formula	space group	case	theory	result	measured
yellow-phase rubidium lead iodide	-	-	PBEsol	unit cell dimension a 10.29 Å; b-axis lattice constant 4.730 Å; cell parameter along the c axis 17.25 Å; ρ 5.332 g cm⁻³; average nearest-neighbor distance 3.275 Å; shortest interatomic distance 3.080 Å	a = 10.259, b = 4.768, c = 17.358 Å (orthorhombic NH4CdCl3 type (delta), 300 K, Pnma setting, neutron powder diffraction, on the paper's own axes)
GeSi5	P-3m1	-	PBE	unit cell dimension a 3.904 Å; cell parameter along the c axis 19.11 Å	-
Br2 P1 Pb2 Rb1	P-6m2, hexagonal	-	r²SCAN	unit cell dimension a 4.253 Å; cell parameter along the c axis 12.50 Å	-
Hf1 Si4 Ti3	Pm, monoclinic	Nb_Ti center (site 3 of 3), 16.7% Nb	PBEsol	unit cell dimension a 5.045 Å; b-axis lattice constant 3.660 Å; cell parameter along the c axis 6.568 Å; mean dopant–neighbour distance over the 7 closest atoms 2.640 Å; relative change in volume per atom 0.425 %	-
N3 Ti2 Zr1	I4/mmm, tetragonal	-	PBE	unit cell dimension a 3.108 Å; cell parameter along the c axis 13.14 Å	-
YInSc2AlGaN6	C2	-	PBE	unit cell dimension a 5.592 Å; b-axis lattice constant 9.556 Å; cell parameter along the c axis 5.597 Å; ρ 5.643 g cm⁻³; average nearest-neighbor distance 2.163 Å; average bond length from Al to its 6 closest atoms 2.158 Å	-
Ge2 S5 Sc2	P-3m1, trigonal	-	r2SCAN+rVV10	unit cell dimension a 3.760 Å; cell parameter along the c axis 15.15 Å; ρ 3.541 g cm⁻³; average nearest-neighbor distance 2.589 Å; average layer-to-layer distance 15.15 Å	-
antifluorite sodium sulfide	Fm-3m, cubic	-	PBEsol	unit cell dimension a 6.491 Å; ρ 1.896 g cm⁻³; average nearest-neighbor distance 2.811 Å; average bond length from S to its 8 closest atoms 2.811 Å	a = 6.526 Å (antifluorite), density = 1.856 g/cm³ (C1)